Computed values

[r2SCAN] CeOF2 (P2_12_12_1): compression modulus = 141 GPa
[r2SCAN+U+rVV10] V2O2(SO4)3 (C2): ΔE_f = -1.67 eV per atom
[r2SCAN+rVV10] LaAuSeS (Pbcm): crystal density = 7.98 g/cm3, energy above the convex hull of competing phases = 51 meV/atom, E_coh per atom = 5.00 eV per atom
[r2SCAN] MgFeS2 (magnesium iron sulfide) (P4/mmm): volume per atom = 16.7 Å3/atom
[r2SCAN+U, with Sm³⁺ and U = 5 eV] Heusler SmAg2In, U: 5, valence: 3: highest filled 4f level in r2SCAN+U = -5.8 eV, position of the lowest unoccupied 4f level (r2SCAN+U) = 0.1 eV
[r2SCAN] CaCd2As2 (calcium cadmium arsenide) (P-3m1): volume per atom = 24.2 Å3/atom [lab value: volume = 23.99 Å³/atom (diffraction)]
[r2SCAN+U] Rb2CuTi2F12 (rubidium copper titanium fluoride) (P2_1): maximum local magnetic moment = 0.72 Bohr magnetons, μ_0M_s = 0.00 T, energy advantage of parallel spin alignment over the best alternative arrangement = -107 meV per magnetic atom
[r2SCAN] BaAuRuO5 (barium gold ruthenium oxide) (Imma): net magnetic moment μ = 0.00 μB per atom
[r2SCAN] Li2Ca2BeO4 (lithium calcium beryllium oxide) (C2/m): crystal density = 2.83 g/cm3, E_coh per atom = 5.07 eV per atom
[r2SCAN] Cs2SiN2 (Ibam): net magnetic moment μ = 0.00 μB per atom
[optB86b-vdW] TlF (Pnma): volume per atom = 21.6 Å3/atom [lab value: TlF (Pma2): volume = 20.52 Å³/atom (diffraction)]
[PBE] SnS (tin sulfide) (P-6m2): ΔE_f = -0.28 eV per atom [lab value: SnS (Pnma): formation enthalpy = -100 kJ/mol, or -0.518 eV/atom (298 K)]
[r2SCAN] PbYbS2 (lead ytterbium sulfide) (R-3m): crystal density = 7.55 g/cm3, energy above the convex hull of competing phases = 30 meV/atom, E_coh per atom = 4.22 eV per atom
[r2SCAN] MnTc2O8 (manganese technetium oxide) (C2/c): maximal altermagnetic spin-splitting energy = 0.08 eV, average altermagnetic spin splitting = 0.020 eV, energy of the lowest non-altermagnetic order relative to the lowest altermagnetic order = 0.9 meV per magnetic atom
[r2SCAN+rVV10] CsRb3O2 (P-4m2): theoretical E_g = 1.76 eV
[r2SCAN] LaAuAs2 (P4/nmm): volume per atom = 22.5 Å3/atom